[DFT (PBEsol)] As2Mg2Pt5 (space group P4/mmm, tetragonal): volume = 16 Å³/atom
[r2SCAN meta-GGA] AgPt6Zr (space group P4/mmm, tetragonal): volume = 16 Å³/atom
[r2SCAN+SOC] Ir3Mg2Zr (space group Cmmm, orthorhombic): volume = 16 Å³/atom
[HSE06 hybrid DFT] Br4Fr5I (space group Immm, orthorhombic): volume = 55 Å³/atom
[PET-MAD-S 1.6 (machine-learned potential)] CsK3Li2Sb2 (space group Pm): volume = 38 Å³/atom
[PET-OMAD-S (machine-learned potential)] AgAu3BaMg6 (space group Amm2, orthorhombic): volume = 22 Å³/atom
[r2SCAN+rVV10] NiO8Pt3 (space group P-3m1, trigonal): volume = 11 Å³/atom
[r2SCAN meta-GGA] C49 titanium disilicide (space group Cmcm, orthorhombic): volume = 14 Å³/atom; vs observed: TiSi2 (Fddd): volume 14.14 Å³/atom (diffraction)
[DFT (PBEsol)] Ba5S3SeTe (space group Imm2, orthorhombic): volume = 35 Å³/atom
[EAM (force field)] ZrW2 (space group P63/mmc): volume = 19 Å³/atom; vs observed: ZrW2 (Fd-3m): volume 18.51 Å³/atom (diffraction)
[EAM (force field)] MoTa3 (space group Imma, orthorhombic): volume = 17 Å³/atom
[DFT-LDA] GaSnBi (space group Cm) (remark: doubtful: the k-mesh, or the interpolation on it, may be too coarse): volume = 25 Å³/atom